DFT results

fcc Cu by DFT-LDA => c44 115.4 GPa, isotropic Poisson ratio (VRH) 0.342, longitudinal acoustic velocity (polycrystalline average) 5.539 km s⁻¹, S-wave velocity of the polycrystalline material 2.717 km s⁻¹, Debye characteristic temperature from elastic data 409.8 K; vs experiment: C44 = 75 GPa (cubic, single crystal, 298 K), Poisson's ratio = 0.34 (fcc, 298 K), longitudinal speed of sound = 4760 m/s (fcc), transverse speed of sound = 2.33 km/s (293 K, ultrasonic), Debye temperature = 343 K (compiled low-temperature limit)
trigonal AlGa₂As₂Sb [P3m1] by SevenNet-0 (machine-learned potential) => c44 19.42 GPa, isotropic Poisson ratio (VRH) 0.316, HV (empirical estimate) 3.356 GPa, longitudinal acoustic velocity (polycrystalline average) 4.168 km s⁻¹, S-wave velocity of the polycrystalline material 2.164 km s⁻¹, Debye characteristic temperature from elastic data 244.8 K
cubic Li [Im-3m] by DFT (PBEsol) => c44 10.71 GPa, isotropic Poisson ratio (VRH) 0.360; vs experiment: C44 = 9.6 GPa (single crystal), Poisson's ratio = 0.362
cubic Ti [Fm-3m] by PW91 => c44 58.80 GPa, isotropic Poisson ratio (VRH) 0.356, longitudinal acoustic velocity (polycrystalline average) 5.796 km s⁻¹, S-wave velocity of the polycrystalline material 2.741 km s⁻¹, Debye characteristic temperature from elastic data 354.7 K; vs experiment: Ti (P63/mmc): Poisson's ratio = 0.34 (>99% purity), longitudinal speed of sound = 6.07 km/s (polycrystal, 295 K), transverse speed of sound = 3182 m/s (293 K), Debye temperature = 430 K (approximate value)